| Compound | Symmetry | Functional | Cell volume per atom [Å^3/atom] | lab value |
|---|---|---|---|---|
| GaRhFeMn | P-4m2, tetragonal | r²SCAN | 13.3 | - |
| Y2CoSn4 | Amm2 | r²SCAN | 23.7 | - |
| Ga2CaSe4 | I422, tetragonal | r²SCAN+rVV10 | 24.8 | Ga2CaSe4 (Fddd): volume 25.00 Å³/atom (diffraction) |
| GaNbRh2 | P4/mmm, tetragonal | r²SCAN | 14.6 | - |
| Rh2CdNa2O6 | C2/m, monoclinic | r²SCAN | 12.5 | - |
| C4H14F5N2Sc | Ibam, orthorhombic | r²SCAN+rVV10 | 8.1 | volume 8.46 Å³/atom (93 K, diffraction) |
| IrRh2Mg6 | P-3m1, trigonal | r²SCAN | 16.5 | - |
| Tutton salt Rb2Mg(SeO4)2·6H2O | - | r²SCAN | 11.6 | - |
| Ir3RuLa2Si4 | P-4m2, tetragonal | r²SCAN | 17.7 | - |
| Ir2NiNb | P4/mmm, tetragonal | r²SCAN | 14.1 | - |
| BiGa | Fmmm, orthorhombic | r²SCAN+rVV10 | 25.7 | - |
| Hg3Cs2F8 | C2/m, monoclinic | r²SCAN | 22.1 | - |
| Ni7Gd3B2 | P63/mmc, hexagonal | r²SCAN | 13.2 | - |
| Al3Dy2Si2 | C2/m, monoclinic | r²SCAN | 18.9 | volume 18.85 Å³/atom (diffraction) |
| ZnAuCuNb | P4mm, tetragonal | r²SCAN | 15.0 | - |
| Y3InAl | Cmcm | r²SCAN | 26.8 | - |